Simulation summary

CrSi in P213
functional: RPBE
volume: 12.4 Å3/atom
lab value: volume = 12.33 Å³/atom (diffraction)

ScF3 in Pm-3m
functional: vdW-DF3-opt2
volume: 16.4 Å3/atom
lab value: volume = 16.15 Å³/atom (300 K, diffraction)